First-principles data

orthorhombic Ge2 S1 Se1 [Pmc21]
functional: GW (G0W0 from PBE)
calculated band gap: 1.45 eV
experiment: Ge2 S1 Se1 (alloy, Pnma): band gap 1.38 eV (polarised absorption and photoreflectance)